Q: What does DFT-PBEsol give for YSc2InN4 (P2/m, no. 10)?
A: The electron band mass is 0.27 m0.

Q: What does DFT-r2SCAN give for FePO4 (P6422, no. 181) (remark: not the ground state)?
A: The volume is 15.9 A^3/atom.
In the lab, FePO4 (P3121) shows a volume of 13.73 Å³/atom (diffraction).

Task: estimate the DFT-PBEsol result for hexagonal Gd2O3 (P-3m1, no. 164) (+1% biaxial strain in the (0001) plane).
Answer: net magnetic moment μ 2.80 μB/atom

Task: estimate the HSE06@PBE result for Al6P5As (R3, no. 146) (on the lattice of Ga6P5As).
Answer: computed minimum direct energy gap 3.023 eV

Task: estimate the HSE06@PBE result for AuBiAsBr (R3m, no. 160).
Answer: computed E_g 0.92 eV

Task: estimate the DFT-r2SCAN result for Pb3Si5C4Ge4 (P3m1, no. 156) (at 5 GPa).
Answer: volume 17.9 A^3/atom

Q: What does PBE+rVV10L give for Cd2WMoO8 (P2, no. 3) (+2.4% uniaxial strain along [001])?
A: The volume is 12.9 A^3/atom.

Q: What does SevenNet-l3i5+D3(BJ) (machine-learned potential) give for alpha-Mg3Bi2?
A: The volume is 27.5 A^3/atom.

Q: What does DFT-PBEsol give for Hf2CN (P4/mmm, no. 123) (-0.8% biaxial strain in the (001) plane) (remark: without LO-TO splitting)?
A: The highest optical phonon frequency at Γ is 574 cm-1.

Q: What does SCAN give for ZnIn2Se4 (Aem2, no. 39) (+1.2% biaxial strain in the (001) plane)?
A: The computed E_g is 1.30 eV.
In experiments on unstrained ZnIn2Se4 (defect chalcopyrite, I-4), the band gap is 1.82 eV (298 K).

Task: estimate the DFT-r2SCAN result for CaGeMoO6 (P312) (remark: doubtful).
Answer: orientationally averaged effective hole mass (harmonic average) 2.519 m0

Q: What does LAK give for a two-dimensional crystal of C?
A: The mean 2D Young's modulus is 364.9 N/m.

Task: estimate the GW (G₀W₀@PBE) result for RbH (Fm-3m, no. 225) (on the lattice of KH).
Answer: computed minimum direct energy gap 5.017 eV

Q: What does PET-OMAD-S (machine-learned potential) give for YSc3InN5 (Cm, no. 8)?
A: The volume is 12.1 A^3/atom.

Task: estimate the DFT-PBE result for Ba2ZnS3 (Pnma, no. 62) (-1% biaxial strain in the (001) plane).
Answer: orientationally averaged effective hole mass (harmonic average) 0.714 m0, E_strained − E_unstrained 1.459 meV atom⁻¹ and mean in-plane stress σ_∥ (positive = tensile) -0.796 GPa

Q: What does WC give for Nb6AlAs (Pm-3)?
A: The DOS near E_F (about ±0.2 eV) is 1.223 states/eV per atom.